Simulation summary

When LiInO$_2$ (I4$_1$/amd) is calculated with r²SCAN, the calculated bandgap is 2.5 eV. As measured, LiInO2 (I41/amd) has an optical gap of 4.0 eV (from a Tauc plot, at an unstated temperature, by diffuse reflectance, on a powder).

When CaCu2GeTe4 (I-42m) is calculated with HSE06, the calculated bandgap is 1.4 eV.

We ran HSE06 on GaGeAsS (P-6m2) and found that its calculated bandgap is 1.2 eV.

We ran HSE06 on ScSbSe$_3$ (I4/m) and found that its calculated bandgap is 1.7 eV.

When CsPaO$_3$ (Pm$\bar{3}$m) is calculated with HSE06, the calculated bandgap is 4.8 eV.

We ran HSE06 on indium β-alumina (InAl$_{11}$O$_{17}$) and found that its calculated bandgap is 4.7 eV.

When FrH (P6$_3$/mmc) is calculated with DD-r2SCANH with spin-orbit coupling, the calculated bandgap is 4.9 eV.

When chalcopyrite-type CuPN$_2$ is calculated with HSE06, the calculated bandgap is 3.3 eV.

We ran r²SCAN on YReBeB$_3$ (Pbam) and found that its calculated bandgap is 0.0 eV.

When Sr2LuTaS6 (P21/c) is calculated with HSE06, the calculated bandgap is 1.4 eV.

We ran HSE06 on NaZn$_2$InTe$_4$ (I$\bar{4}$2m) and found that its calculated bandgap is 1.8 eV.

We ran DD-RSH-CAM with spin-orbit coupling on BeGeO3 (Aem2) and found that its calculated bandgap is 8.4 eV.

We ran HSE06 on SnS (P-43m) and found that its calculated bandgap is 0.9 eV. Measurements on SnS (alpha-SnS, orthorhombic Pnma) find a band gap of 1.05 eV.

When Cu$_6$Cr$_3$RhMo$_4$O$_{24}$ (R$\bar{3}$) is calculated with HSE06, the calculated bandgap is 1.7 eV.

We ran HSE06 on HgIn$_2$S$_4$ thiospinel and found that its calculated bandgap is 1.5 eV. As measured, HgIn2S4 (Fd-3m) has a band gap of 2.0 eV (spinel, 300 K, direct, optical).

We ran HSE06 on Al$_4$GeO$_8$ (P$\bar{4}$m2) and found that its calculated bandgap is 5.8 eV.

We ran HSE06+D3 on AuAlSnTe4 (I-4) and found that its calculated bandgap is 0.8 eV.

We ran TASK on Se$_2$S (C2) and found that its calculated bandgap is 2.0 eV.

We ran r2SCANh on CdGaSb$_3$ (Pna2$_1$) and found that its calculated bandgap is 1.3 eV.

We ran HSE06 on CaSi(BO$_3$)$_2$ (R$\bar{3}$) and found that its calculated bandgap is 7.9 eV.

We ran HSE06 on YV(BO$_3$)$_2$ (R$\bar{3}$) and found that its calculated bandgap is 3.4 eV.

We ran HSE06 on Lu$_2$Be$_2$CoAlO$_8$ (P2$_1$/c) and found that its calculated bandgap is 4.3 eV.

We ran r2SCAN+rVV10 on KSnSb (P6$_3$mc) and found that its calculated bandgap is 0.6 eV. Experimentally, it has an optical gap of 0.54 eV (from a Tauc plot for an indirect gap, at an unstated temperature, by diffuse reflectance).

We ran HSE06 on SrBi2Se4 (R-3m) and found that its calculated bandgap is 1.2 eV.

When AgMg$_2$AlSe$_4$ (I$\bar{4}$2m) is calculated with HSE06, the calculated bandgap is 2.9 eV.

We ran r²SCAN on CaIn$_4$Pb$_5$ (Cmmm) and found that its calculated bandgap is 0.0 eV.

When CaAl$_2$Ge$_2$As$_4$ (P$\bar{3}$m1) is calculated with HSE06, the calculated bandgap is 0.5 eV.

When SrW$_2$O$_6$ (C2/m) is calculated with r2SCAN+U, the calculated bandgap is 1.9 eV.

When TmCuZnS3 (P-1) is calculated with r2SCAN+rVV10 (remark: 4f levels left out), the calculated bandgap is 2.1 eV.

When CoFeSe$_2$ (P$\bar{4}$m2) is calculated with HSEsol, the calculated bandgap is 2.5 eV.

We ran r²SCAN on P$_2$O$_5$ (P4$_1$22) and found that its calculated bandgap is 4.9 eV. Measurements on P2O5 (amorphous) find an optical gap of 8.6 eV (UV absorption edge).

When Ge$_2$As$_2$S$_7$ (Pna2$_1$) is calculated with HSE06, the calculated bandgap is 3.3 eV.